Calculated properties

* ScB2, (11-20)-oriented film, ~8 Å thick, outermost Sc replaced by Zr: DFT (PBEsol) work function Φ 3.9 eV
* rock-salt ZrN in Fm-3m, no. 225, (001)-oriented surface, 6.8 Å thick: optB86b-vdW work function Φ 2.5 eV [measured: ZrN (Fm-3m): work function = 3.9 eV]
* TiNbGe4 in F222, (110) surface, 8.6 Å film: r2SCAN meta-GGA work function Φ 4.1 eV
* TaSTe in R3m, no. 160, freestanding sheet, thickness of 2 layers: DFT-LDA (remark: doubtful) work function Φ 5.0 eV
* rock-salt TaC, (110)-oriented surface, 7.8 Å thick: r²SCAN+D3(BJ) work function Φ 3.9 eV [measured: TaC (Fm-3m): work function = 3.93 eV (298 K)]
* InBPAs in P3m1, no. 156, (11-20)-oriented surface, 5.6 Å thick: DFT (PBEsol) work function Φ 5.0 eV
* Ag in R-3m, (11-20) surface, 7.2 Å film: DFT (PBEsol) (remark: doubtful: the k-mesh, or the interpolation on it, may be too coarse) work function Φ 4.3 eV [measured: Ag (phase not stated): work function = 4.3 eV (vacuum work function)]
* hexagonal graphite (C), freestanding sheet, thickness of 5 layers: rev-vdW-DF2 (remark: doubtful) work function Φ 4.5 eV [measured: C (graphene, P63/mmc): work function = 4.5 eV (monolayer, UPS)]